DFT results

Cd$_4$HgZnTe$_6$ (space group P3m1) | PBEsol | volume: 33.2 Å³ per atom
Hf$_6$PtAl$_2$ (space group P$\bar{6}$2m), pressure: 4 GPa | PET-MAD-S 1.6 (machine-learned potential) | volume: 19.4 Å³ per atom
Sc$_3$GaN (space group P6$_3$/mmc) | MACE-MPA-0 (machine-learned potential) | volume: 17.4 Å³ per atom
Ti$_3$S$_2$Se$_4$ (space group P$\bar{3}$m1) | r2SCAN+rVV10 | volume: 21.1 Å³ per atom
zinc-blende CdSe (space group F-43m), +1.5% uniaxial strain along [111] | PBEsol | volume: 28.4 Å³ per atom; vs lab value: unstrained CdSe (P63mc): volume = 28.05 Å³/atom (diffraction)
Sr$_2$CuO$_2$F$_2$ (space group I4/mmm) | optB86b-vdW+U | volume: 14.1 Å³ per atom
AgInSeTe (space group I2$_1$2$_1$2$_1$) | PET-OMat-S (machine-learned potential) | volume: 31.9 Å³ per atom
MgZrN$_2$ (space group I4$_1$/amd) | HSE06 | volume: 11.3 Å³ per atom
tetragonal Zr2Ta2GeSi (space group P4mm, #99) | optPBE-vdW | volume: 18.3 Å³ per atom
ordered BaGa$_2$Se$_{0.5}$S$_{1.5}$Te$_2$ (space group Pm) | PET-MAD-S 1.6 (machine-learned potential) | volume: 31.7 Å³ per atom
Hf$_2$V$_3$Pt (space group R$\bar{3}$m) | PBEsol | volume: 15.9 Å³ per atom
LuAlO$_3$ (space group P2$_1$/m) | r2SCAN | volume: 12.9 Å³ per atom
Ba$_3$STe$_2$ (space group P$\bar{3}$m1) | r2SCAN | volume: 40.1 Å³ per atom
ordered Mg$_{0.5}$Zn$_{0.5}$O (space group Pmmn), pressure: 4 GPa | vdW-DF-C09 | volume: 9.4 Å³ per atom
PtRhCuAl$_3$ (space group I4/mmm) | LDA | volume: 13.2 Å³ per atom
SrCdCu$_4$O$_6$ (space group Pmm2) | r2SCAN+D3(BJ) | volume: 12.3 Å³ per atom
VRhZn (space group P4/nmm), (001) in-plane biaxial strain of -3% | vdW-DF3-opt2 | volume: 13.2 Å³ per atom
MoPtGe (space group P2$_1$/m) | PBEsol | volume: 15.2 Å³ per atom
CaSr3S4 (space group P4/mmm) | r2SCAN+D3(BJ)-ATM | volume: 26.2 Å³ per atom
Nb$_9$FeRu$_2$ (space group C2/m) | LDA | volume: 15.8 Å³ per atom
HfVSi$_2$O$_7$ (space group C2), pressure: 3 GPa | HSE06 | volume: 11.4 Å³ per atom
MoB (space group I41/amd), +1.6% biaxial strain in the (100) plane | MACE-MPA-0 (machine-learned potential) | volume: 10.6 Å³ per atom; vs lab value: unstrained MoB (I41/amd): volume = 10.23 Å³/atom (diffraction)
Bi$_2$In$_2$S$_5$O (space group P1), (010) in-plane biaxial strain of -2.25% | CHGNet 0.3.0 (machine-learned potential) | volume: 23.5 Å³ per atom
CsSrCO$_3$F (space group P$\bar{6}$m2) | r2SCAN+D4 | volume: 17.5 Å³ per atom